Crystal, Symmetry, Case, Theory, Remark, Atomic volume [A^3/atom], observed
ordered Cs0.5Rb0.5PbCl3, "Pmn21, No. 31", -, DFT (LDA), -, 29.1, -
rutile-type iridium oxide, -, -3% axial strain in the [001] direction, LAK, -, 10.9, unstrained IrO2 (P42/mnm): volume = 10.68 Å³/atom (diffraction)
ordered In0.5Ga0.5Sn, "P4/mmm, No. 123", -, optPBE-vdW, -, 26.5, -
BaRh2GeAs, "I4mm, No. 107", +1.5% (001) biaxial strain, vdW-DF2, -, 24.2, -
CdMnTe2, "Pmm2, No. 25", -, MACE-MPA-0 (machine-learned potential), not the ground state, 34.8, -
SrNiCuGa, "R3m, No. 160", -, rVV10, -, 20.6, -
K3TaS4, "I-43m, No. 217", -, DFT-PBEsol, -, 28.3, "K3TaS4 (Pnma): volume = 29.71 Å³/atom (293 K, diffraction)"
SrPbN2, "I-42d, No. 122", -, DFT-PBEsol, -, 18.0, -
MgCd3SeTeS2, Amm2, -, DFT-r2SCAN, -, 27.9, -
Zr2GaP, "R-3m, No. 166", -, BLYP, -, 20.5, -
CuAu-ordered CuInS2, P-4m2, +1% biaxial strain in the (001) plane, PET-MAD-S 1.6+D3(BJ) (machine-learned potential), -, 21.0, unstrained CuInS2 (I-42d): volume = 21.22 Å³/atom (diffraction)
RuCuAl, "I4mm, No. 107", -, PET-OMat-S (machine-learned potential), -, 13.2, -
BaSiP2O8, "C2/m, No. 12", -, BEEF-vdW, -, 12.9, -
ordered Ga2.5Al0.5NP2, "P3m1, No. 156", -0.8% (11-20) biaxial strain, DFT-PBEsol, -, 17.0, -
ordered In0.25Ga0.75P0.75As0.25, "P3m1, No. 156", -, HISS, -, 21.9, -
LiLa2CuO2S2, "P-4m2, No. 115", -, DFT-PBEsol, -, 16.5, -
ordered Mg0.5Zn0.5SiN2, "I-4, No. 82", -, MS1, -, 10.4, -
HfWGa, "Imma, No. 74", -, DFT-HSE06, -, 17.4, -
Y2ZnAl, "Amm2, No. 38", -, PET-OMAD-S (machine-learned potential), -, 23.3, -
Pb3ZnS2Se2, "R3m, No. 160", -, DFT-r2SCAN, -, 26.0, -
lead hafnate (PbHfO3), "R3m, No. 160", under 5 GPa pressure, DFT-PBEsol, -, 13.7, "PbHfO3 (Pbam) at ambient pressure: volume = 14.10 Å³/atom (100 K, diffraction)"
Ag2GeTe3, "Cmc21, No. 36", -, DFT-PBEsol, -, 30.3, -
Zr3NbC4, "Cmmm, No. 65", -, DFT-PBEsol, -, 12.2, -
TeSe2, "C2/m, No. 12", +1% axial strain in the [001] direction, r2SCAN+D4, -, 28.4, -